crystal; symmetry; system; experiment; theory; remark; result
HfCu2; P6/mmm; +2.25% biaxial strain in the (0001) plane, other dimensions held; -; r2SCAN+SOC; doubtful; strain energy 16.16 meV atom⁻¹
rhombohedral PbB2SnO6; R-3, No. 148; +3% uniaxial strain along [0001]; -; PBEsol; -; atomic volume 12.3 Å³ per atom
CoFe; R-3m; -; CoFe (ordered CsCl type, Pm-3m): saturation moment per atom = 2.5 μB (298 K, atomically ordered, approximate value); PBEsol+SOC; -; magnetic moment per atom 2.21 μB/atom
orthorhombic SrCaPt2Ga; Imm2, No. 44; -1% biaxial strain in the (010) plane; -; optB88-vdW; -; N(E) within ~0.2 eV of E_F 0.394 states/eV per atom
monoclinic AlIn2Ga2As5; Cm, No. 8; -; -; PBEsol; doubtful: the gap is so narrow that the bands may be inverted; m_e* 0.02 m_e
tetragonal NaHS; I4/m, No. 87; +2.4% biaxial strain in the (001) plane; -; PBEsol+D3; -; "strain energy 2.787 meV atom⁻¹; average in-plane normal stress (+ tensile, − compressive) 1.338 GPa"
tetragonal ZnGa2Se4; P-42m, No. 111; -; -; SCAN+rVV10; -; E_f -0.68 eV per atom
trigonal HfZrTiS6; P3m1, No. 156; -1.5% uniaxial strain along [11-20]; -; HSE06+D3(BJ); -; atomic volume 20.0 Å³ per atom
BaCdAg2Zn; F222; -; -; r2SCAN+SOC; -; atomic volume 25.1 Å³ per atom
tetragonal Sc2NbZn; P4/mmm, No. 123; -; -; HSE06; -; "N(E) within ~0.2 eV of E_F 0.586 states/eV per atom; ⟨v_F⟩ 3.950 10⁵ m/s; isotropic shear modulus μ (Hill approximation) 57.24 GPa; Hill-averaged Young's modulus 142.1 GPa; elastic stiffness constant C11 169.9 GPa; elastic stiffness constant C12 30.38 GPa"
trigonal Ag2RhO2F; P-3m1, No. 164; -; -; r2SCAN; -; atomic volume 12.6 Å³ per atom
monoclinic CrAgSe4; P2/m, No. 10; -; -; HSE06; -; magnetic moment per atom 0.00 μB/atom
trigonal HfNb2Se6; P-31m, No. 162; -; -; rVV10; -; bulk modulus B 41 GPa
rhombohedral InBNAs; R3m, No. 160; -; -; r2SCAN+D3(BJ); doubtful: it includes the strain energy of another functional's geometry; E_f -0.22 eV per atom
γ-MoC; P-6m2; +2% biaxial strain in the (0001) plane; -; HSE03; -; lowest zone-centre optic mode frequency (negative when imaginary) 519.5 1/cm
monoclinic AsO2; C2/c, No. 15; -; AsO2 (Pnma): volume = 13.63 Å³/atom (diffraction); PET-OMat-S (machine-learned potential); -; atomic volume 11.0 Å³ per atom
cubic CaSiO3 perovskite; Pm-3m; +1.5% biaxial strain in the (110) plane; unstrained CaSiO3 (wollastonite, P-1): static permittivity = 6.6 (ceramic, at 1 MHz); PBEsol; -; static dielectric constant 25.5
Zr4Si2CN; P-3m1; -; -; HSE06; -; atomic volume 15.6 Å³ per atom
rhombohedral Ti2InN; R3m, No. 160; -; -; MS2; doubtful: it includes the strain energy of another functional's geometry; energy difference ΔE with respect to the P63/mmc phase 23.83 meV atom⁻¹
CSi2Ge2; Cm; -; -; HSE06; -; calculated bandgap energy 0.00 eV
cubic PtAlPb; F-43m, No. 216; -; -; PET-OMAD-S (machine-learned potential); -; atomic volume 20.9 Å³ per atom
cubic ZnPtAs; F-43m, No. 216; -; -; SCAN; -; "N(E) within ~0.2 eV of E_F 0.362 states/eV per atom; ⟨v_F⟩ 8.138 10⁵ m/s"
cubic BaSrAgBi; F-43m, No. 216; +4.5% biaxial strain in the (111) plane; -; PBEsol; -; "strain energy 24.34 meV atom⁻¹; average in-plane normal stress (+ tensile, − compressive) 2.445 GPa"
hexagonal LuHBrI; P6_3mc, No. 186; -; -; HSE06+D3; without LO-TO splitting; highest-frequency Γ mode without LO–TO splitting 1050 1/cm
orthorhombic Sr2ZnBiAs; Cmc2_1, No. 36; -; -; PET-OMat-S+D3(BJ) (machine-learned potential); -; "lowest zone-centre optic mode frequency (negative when imaginary) 37.92 1/cm; mean phonon thermal conductivity κ_ph at a temperature of 300 K 1.146 W/mK; directionally averaged lattice thermal conductivity at 300 K without isotope scattering 1.150 W/mK"
rhombohedral In6AlAs6Sb; R3m, No. 160; -; -; PET-MAD-S 1.6 (machine-learned potential); -; bulk modulus B 55 GPa
CrPt2; Immm; -; -; r2SCAN+rVV10; "not the ground state; doubtful"; E_f -0.10 eV per atom
orthorhombic CoPS; Pmn2_1, No. 31; -2% uniaxial strain along [100]; -; PBEsol; -; atomic volume 12.9 Å³ per atom
hexagonal Mg2CoSn; P6_3/mmc, No. 194; +2% uniaxial strain along [11-20]; -; HSE06; without LO-TO splitting; highest-frequency Γ mode without LO–TO splitting 294 1/cm
Ba2AlInO5; Fmm2; -; -; r2SCAN; -; m_e* 0.48 m_e
rhombohedral LiFeZr2O6; R3, No. 146; -; -; r2SCAN; -; atomic volume 11.5 Å³ per atom
MgCu2SiSe4; Pmn21; -; -; r2SCAN; -; static dielectric constant 9.0